GFN1-xTB (tight binding) gives ZrGeSi4N8 (No. 82) a volume per atom of 11.2 A^3/atom.

DFT (PBEsol) gives Hg2ZnTe3 (mercury zinc telluride) (No. 5) (-0.5% strain applied along the [001] axis) a volume per atom of 28.5 A^3/atom.

GFN1-xTB (tight binding) predicts that Ti4NbN5 (titanium niobium nitride) (No. 87) has a volume per atom of 8.6 A^3/atom.

DFT-LDA predicts that GaSiGe2 (No. 1) (P1 ordered phase, 50% dissimilar pairs) has a volume per atom of 17.1 A^3/atom.

DFT (PBE) gives antiperovskite Ca3SnO (Pm-3m) a volume per atom of 22.7 A^3/atom. Experiment gives it a volume of 22.59 Å³/atom (diffraction).

PET-MAD-S 1.6+D3(BJ) (machine-learned potential) gives rock-salt CsCl (at a pressure of 4 GPa) a volume per atom of 35.2 A^3/atom. In experiments on CsCl (Fm-3m) at ambient pressure, the volume is 43.24 Å³/atom (diffraction).

rigid-ion Morse (force field) predicts that ordered Ba0.5Sr0.5ZrO3 (No. 38) ((100) in-plane biaxial strain of +1.5%) (remark: doubtful) has a volume per atom of 14.9 A^3/atom.

DFT (PBE) predicts that intermetallic VZn3 (No. 221) has a volume per atom of 14.0 A^3/atom. Experiment gives it a volume of 14.24 Å³/atom (diffraction).

DFT (PBE) predicts that Pb2FeTaO6 (lead iron tantalum oxide) (No. 25) ((010) in-plane biaxial strain of +1%) (remark: not the ground state) has a volume per atom of 13.5 A^3/atom.

DFT (PBEsol) predicts that elpasolite LaLiCs2Cl6 has a volume per atom of 29.6 A^3/atom.

PET-MAD-S 1.6+D3(BJ) (machine-learned potential) gives ordered ZnS0.2Se0.8 (No. 160) a volume per atom of 21.7 A^3/atom.

DFT (PBEsol) predicts that TiSiN2O (No. 9) ((010) in-plane biaxial strain of +1.2%) has a volume per atom of 14.3 A^3/atom.

PET-OMat-S (machine-learned potential) predicts that TiBiSc2O6 (titanium bismuth scandium oxide) (No. 155) (at a pressure of 6 GPa) has a volume per atom of 12.3 A^3/atom.

PW91 gives hcp Ag (P63/mmc) (started as hcp) a volume per atom of 17.7 A^3/atom. In the lab, Ag (P63/mmc) shows a volume of 17.81 Å³/atom (diffraction).

DFT (PBEsol) gives InB5Al2N8 (No. 119) a volume per atom of 8.1 A^3/atom.

GFN1-xTB (tight binding) gives Co2NiSi6 (I4/mmm) (+2% uniaxial strain along [110]) a volume per atom of 14.0 A^3/atom.